* ordered In0.5Al0.25Ga0.25Se [No. 5]: HSE06 calculated Eg (direct) 1.684 eV, hole conductivity effective mass (directional harmonic mean) 0.541 m_0
* tetragonal yttrium oxide fluoride [No. 129], +1.5% shear deformation between [110] and [001]: PBEsol (remark: doubtful: the differences between the cells may be largely numerical noise or rounding) static dielectric constant 14.8
* NaCaSeCl [No. 160]: r²SCAN electron effective mass m* 0.38 m_0
* NaSnI3 [No. 36]: LDA hole conductivity effective mass (directional harmonic mean) 0.813 m_0
* MgLuAlO4 [No. 74]: OFR2 calculated Eg (direct) 3.144 eV
* ordered Cd0.75Mg0.25S0.5Se0.5 [No. 160]: PBEsol formation energy from the elements -0.77 eV atom⁻¹
* tungsten(IV) selenide [No. 160], cell parameters taken from WS2: MS1 calculated bandgap energy 0.81 eV; vs experiment: unstrained WSe2 (2H, P63/mmc): band gap = 1.3 eV (time-resolved ARPES)
* RbRhTe2 [No. 166], cell parameters taken from KRhTe2: PBEsol calculated Eg (direct) 0.583 eV
* NbCuAg [No. 194]: r²SCAN (remark: without LO-TO splitting) highest phonon wavenumber at q = 0 (without LO–TO splitting) 238 cm^-1
* Ta2NbW5 [No. 115]: BEEF-vdW calculated bandgap energy 0.00 eV
* Sc2Sn2O7 [No. 12]: sX-LDA calculated bandgap energy 4.44 eV
* Sn5GeSi3C3 [No. 157]: PET-OMat-S (machine-learned potential) arithmetic mean of the Voigt and Reuss shear moduli 31.14 GPa, VRH-averaged elastic modulus E 81.35 GPa, maximum zone-centre vibrational frequency of the computational cell 500.7 cm^-1, alloy formation enthalpy from the P3m1 parent compounds Ge2SiC and Sn2SiC 56.55 meV atom⁻¹, polycrystalline Poisson's ratio ν (Hill average) 0.306, empirical Vickers hardness estimate 4.701 GPa
* ZrSe5 [No. 63], -0.8% strain applied along the [001] axis: optPBE-vdW E_strain 0.384 meV atom⁻¹, stress along the uniaxial loading direction (positive for tension) -0.534 GPa
* Ag2CuPSe4 [No. 82]: r2SCAN+D3(BJ) calculated Eg (direct) 0.684 eV
* ZnInGaSe2STe [No. 1]: PET-MAD-S 1.6 (machine-learned potential) lowest zone-center optical phonon frequency (negative if imaginary) 66.04 cm^-1
* Ti2PdN [No. 160]: r²SCAN product of resistivity and electron mean free path in the ab plane 10.69 10⁻¹⁶ Ω m², ρ0λ along c 30.49 10⁻¹⁶ Ω m²